Formula, Symmetry, Theory, Volume [Å³ per atom], lab value
HfTi5N6, C2/m, DFT-r2SCAN, 9.9, -
silver subfluoride, "P-3m1, #164", DFT (LDA), 13.7, volume 14.56 Å³/atom (diffraction)